Calculated properties

[r²SCAN+rVV10 shifted to the HSE06 gap] NaLaIn2Br6 [R3]: refractive index at long wavelengths = 1.97, electronic permittivity = 3.87, refractive index at 589 nm = 2.04, birefringence at long wavelengths = 0.032, birefringence at 589 nm = 0.036, Abbe number = 17
[r²SCAN+U shifted to the HSE06 gap] NaFe2Mo3O12 [P-1]: refractive index at long wavelengths = 2.11, electronic permittivity = 4.45, refractive index at 589 nm = 2.12, birefringence at long wavelengths = 0.077, birefringence at 589 nm = 0.080, onset of direct absorption at 1 per μm = 1.08 eV
[r²SCAN+rVV10 shifted to the HSE06 gap] LiNbBr6 [R-3]: refractive index at long wavelengths = 2.46, electronic permittivity = 6.08, refractive index at 589 nm = 3.12, birefringence at long wavelengths = 0.065, birefringence at 589 nm = 0.207, onset of direct absorption at 1 per μm = 2.19 eV
[r²SCAN+U+rVV10 shifted to the HSE06 gap] MnSn3Br8 [R-3m]: refractive index at long wavelengths = 2.23, electronic permittivity = 4.99, refractive index at 589 nm = 2.36, birefringence at long wavelengths = 0.105, birefringence at 589 nm = 0.120, Abbe number = 12
[r²SCAN+rVV10 shifted to the HSE06 gap] Tl2AgTaS4 [P21/c]: refractive index at long wavelengths = 2.62, electronic permittivity = 6.87, refractive index at 589 nm = 2.86, birefringence at long wavelengths = 0.055, birefringence at 589 nm = 0.108, Abbe number = 7.7
[r²SCAN+rVV10 shifted to the HSE06 gap] NaAgPuSe3 [Cmcm]: refractive index at long wavelengths = 3.05, electronic permittivity = 9.29, refractive index at 589 nm = 2.76, birefringence at long wavelengths = 0.592, birefringence at 589 nm = 0.110, onset of direct absorption at 1 per μm = 1.18 eV
[r²SCAN shifted to the HSE06 gap] Sr2MgTeO6 [C2/m]: refractive index at long wavelengths = 1.83, electronic permittivity = 3.36, refractive index at 589 nm = 1.86, birefringence at long wavelengths = 0.008, birefringence at 589 nm = 0.008, Abbe number = 52
[r²SCAN shifted to the HSE06 gap] Na4Ca2TiP4 [Cc]: refractive index at long wavelengths = 2.57, electronic permittivity = 6.59, refractive index at 589 nm = 3.01, birefringence at long wavelengths = 0.059, birefringence at 589 nm = 0.107, onset of direct absorption at 1 per μm = 2.34 eV
[r²SCAN shifted to the HSE06 gap] K2Na2Nd4Nb2O13 [C2/c]: refractive index at long wavelengths = 1.89, electronic permittivity = 3.57, refractive index at 589 nm = 1.92, birefringence at long wavelengths = 0.012, birefringence at 589 nm = 0.014, Abbe number = 38
[r²SCAN+rVV10 shifted to the HSE06 gap] Rb6AlP3 [P21/m]: refractive index at long wavelengths = 2.39, electronic permittivity = 5.73, refractive index at 589 nm = 2.89, birefringence at long wavelengths = 0.247, birefringence at 589 nm = 0.557, onset of direct absorption at 1 per μm = 1.74 eV
[r²SCAN+rVV10 shifted to the HSE06 gap] germane [P212121]: refractive index at long wavelengths = 1.62, electronic permittivity = 2.61, refractive index at 589 nm = 1.64, birefringence at long wavelengths = 0.010, birefringence at 589 nm = 0.011, Abbe number = 39
[r²SCAN+rVV10 shifted to the HSE06 gap] C18H20N2S2 [P-1]: refractive index at long wavelengths = 1.87, electronic permittivity = 3.50, refractive index at 589 nm = 1.94, birefringence at long wavelengths = 0.460, birefringence at 589 nm = 0.541, Abbe number = 16
[r²SCAN+rVV10 shifted to the HSE06 gap] C2H2AgN7O4 [P212121]: refractive index at long wavelengths = 1.86, electronic permittivity = 3.44, refractive index at 589 nm = 1.91, birefringence at long wavelengths = 0.250, birefringence at 589 nm = 0.287, Abbe number = 20
[r²SCAN shifted to the HSE06 gap] Cu2MgO4 [I41/a]: refractive index at long wavelengths = 2.76, electronic permittivity = 7.60, refractive index at 589 nm = 3.21, birefringence at long wavelengths = 0.524, birefringence at 589 nm = 0.662, onset of direct absorption at 1 per μm = 2.31 eV
[r²SCAN shifted to the HSE06 gap] SrPbZn2F8 [I-4]: refractive index at long wavelengths = 1.58, electronic permittivity = 2.48, refractive index at 589 nm = 1.59, birefringence at long wavelengths = 0.003, birefringence at 589 nm = 0.003, Abbe number = 54
[r²SCAN shifted to the HSE06 gap] K2ClF6 [C2/m]: refractive index at long wavelengths = 1.97, electronic permittivity = 3.87, birefringence at long wavelengths = 0.636, birefringence at 589 nm = 5.682, onset of direct absorption at 1 per μm = 1.93 eV, calculated onset above band gap = 0.00 eV
[r²SCAN+U shifted to the HSE06 gap] Mg6NiCrO8 [P4/mmm]: refractive index at long wavelengths = 1.89, electronic permittivity = 3.56, refractive index at 589 nm = 1.98, birefringence at long wavelengths = 0.243, birefringence at 589 nm = 0.407, Abbe number = 8.5
[r²SCAN+rVV10 shifted to the HSE06 gap] C19H18ClNO [P-1]: refractive index at long wavelengths = 1.80, electronic permittivity = 3.25, refractive index at 589 nm = 1.85, birefringence at long wavelengths = 0.173, birefringence at 589 nm = 0.195, Abbe number = 22
[r²SCAN shifted to the HSE06 gap] Bi3ScMo2O12 [C2/c]: refractive index at long wavelengths = 2.27, electronic permittivity = 5.14, refractive index at 589 nm = 2.35, birefringence at long wavelengths = 0.063, birefringence at 589 nm = 0.078, Abbe number = 20
[r²SCAN shifted to the HSE06 gap with spin–orbit coupling] FrH2I [Pmmn]: refractive index at long wavelengths = 1.72, electronic permittivity = 2.97, refractive index at 589 nm = 1.76, birefringence at long wavelengths = 0.044, birefringence at 589 nm = 0.049, Abbe number = 27
[r²SCAN shifted to the HSE06 gap] RbDy(SeO4)2 [P-3]: refractive index at long wavelengths = 1.62, electronic permittivity = 2.62, refractive index at 589 nm = 1.64, birefringence at long wavelengths = 0.025, birefringence at 589 nm = 0.026, Abbe number = 55
[r²SCAN+rVV10 shifted to the HSE06 gap] SrMgCdCl6 [P-31c]: refractive index at long wavelengths = 1.72, electronic permittivity = 2.97, refractive index at 589 nm = 1.75, birefringence at long wavelengths = 0.015, birefringence at 589 nm = 0.016, Abbe number = 44
[r²SCAN shifted to the HSE06 gap] LiNbO2F2 [P21/c]: refractive index at long wavelengths = 1.90, electronic permittivity = 3.59, refractive index at 589 nm = 1.94, birefringence at long wavelengths = 0.192, birefringence at 589 nm = 0.214, Abbe number = 30
[r²SCAN+U shifted to the HSE06 gap] Li2FeCrO4 [P-1]: refractive index at long wavelengths = 2.08, electronic permittivity = 4.32, refractive index at 589 nm = 2.16, birefringence at long wavelengths = 0.194, birefringence at 589 nm = 0.245, Abbe number = 15
[r²SCAN+U shifted to the HSE06 gap] SrBiFeO4 [P21/m]: refractive index at long wavelengths = 2.00, electronic permittivity = 3.99, refractive index at 589 nm = 2.06, birefringence at long wavelengths = 0.063, birefringence at 589 nm = 0.069, Abbe number = 20
[r²SCAN shifted to the HSE06 gap] CeLuCu2O2S2 [P4mm]: refractive index at long wavelengths = 2.48, electronic permittivity = 6.14, refractive index at 589 nm = 2.62, birefringence at long wavelengths = 0.110, birefringence at 589 nm = 0.144, onset of direct absorption at 1 per μm = 2.34 eV
[r²SCAN+rVV10 shifted to the HSE06 gap] C14H28MnN6O4S2 [P-1]: refractive index at long wavelengths = 1.64, electronic permittivity = 2.70, refractive index at 589 nm = 1.67, birefringence at long wavelengths = 0.089, birefringence at 589 nm = 0.100, Abbe number = 42
[r²SCAN+rVV10 shifted to the HSE06 gap] metaboric acid [P21/c]: refractive index at long wavelengths = 1.55, electronic permittivity = 2.39, refractive index at 589 nm = 1.56, birefringence at long wavelengths = 0.132, birefringence at 589 nm = 0.136, Abbe number = 93 [experiment: refractive index = 1.434 (at 589 nm, least principal value)]
[r²SCAN+rVV10 shifted to the HSE06 gap] KF·4H2O [P21/c]: refractive index at long wavelengths = 1.37, electronic permittivity = 1.88, refractive index at 589 nm = 1.38, birefringence at long wavelengths = 0.003, birefringence at 589 nm = 0.003, Abbe number = 91
[r²SCAN shifted to the HSE06 gap] CuAuF6 [P21/c]: refractive index at long wavelengths = 3.32, electronic permittivity = 11.0, refractive index at 589 nm = 1.76, birefringence at long wavelengths = 0.089, birefringence at 589 nm = 0.056, onset of direct absorption at 1 per μm = 1.44 eV
[r²SCAN+rVV10 shifted to the HSE06 gap] TlAcSeS [R3m]: refractive index at long wavelengths = 2.54, electronic permittivity = 6.45, refractive index at 589 nm = 2.74, birefringence at long wavelengths = 0.015, birefringence at 589 nm = 0.015, onset of direct absorption at 1 per μm = 3.11 eV
[r²SCAN shifted to the HSE06 gap] Na2Mg3H8 [C2/m]: refractive index at long wavelengths = 1.71, electronic permittivity = 2.92, refractive index at 589 nm = 1.75, birefringence at long wavelengths = 0.052, birefringence at 589 nm = 0.061, Abbe number = 24